DFT (PBEsol) predicts that Nb₂Ta₃Ti₂C₇ (space group R3m) has a formation energy per atom of -0.8 eV atom⁻¹.

DFT (PBE) gives ordered Si₀.₅Ge₂.₅N₄ (space group I4̄) (remark: doubtful: it includes the strain energy of another functional's geometry) a formation energy per atom of -0.1 eV atom⁻¹.

PET-OMat-S (machine-learned potential) predicts that FeVSb (space group F4̄3m) has a formation energy per atom of -0.2 eV atom⁻¹.

PBE+D3(BJ) gives a free-standing 2D crystal of ordered Hf₀.₅Zr₀.₅S₂ (space group C2/m) (1-layer-thick film) a formation energy per atom of -1.6 eV atom⁻¹.

DFT (PBEsol) gives Ta₂HfC₃ (space group P3̄m1) a formation energy per atom of -0.8 eV atom⁻¹.

DFT (PBEsol) predicts that Ag2Se (space group P212121) has a formation energy per atom of -0.1 eV atom⁻¹. Experiment gives it a formation enthalpy of -9 kcal/mol (298 K).

DFT (PBEsol) gives Ni₂SrGe₂ (space group I4/mmm) a formation energy per atom of -0.5 eV atom⁻¹.

DFT (PBE) gives ordered Hf₀.₅Ti₀.₅O₂ (space group P4̄2₁m) (remark: doubtful: it includes the strain energy of another functional's geometry) a formation energy per atom of -3.3 eV atom⁻¹. Experimentally, HfTiO4 (orthorhombic alpha-PbO2 type, disordered, Pbcn) has a formation enthalpy of -2034 kJ/mol (powder, 298 K, oxide-melt solution calorimetry with tabulated oxide enthalpies).

SevenNet-l3i5 (machine-learned potential) predicts that orthorhombic PtSi (space group Pnma) has a formation energy per atom of -0.7 eV atom⁻¹. Experimentally, it has a formation enthalpy of -120 kJ/mol (298.15 K).

DFT (PBE) predicts that ordered W₀.₅Mo₀.₅O₃ (space group Pm) (remark: doubtful: it includes the strain energy of another functional's geometry) has a formation energy per atom of -2.0 eV atom⁻¹.

DFT (PBEsol) gives NiCuAl (space group Imm2) (remark: doubtful: it includes the strain energy of another functional's geometry) a formation energy per atom of -0.3 eV atom⁻¹.

PET-OMAD-S (machine-learned potential) gives WNbTe₄ (space group Cm) (remark: doubtful: it includes the strain energy of another functional's geometry) a formation energy per atom of -0.3 eV atom⁻¹.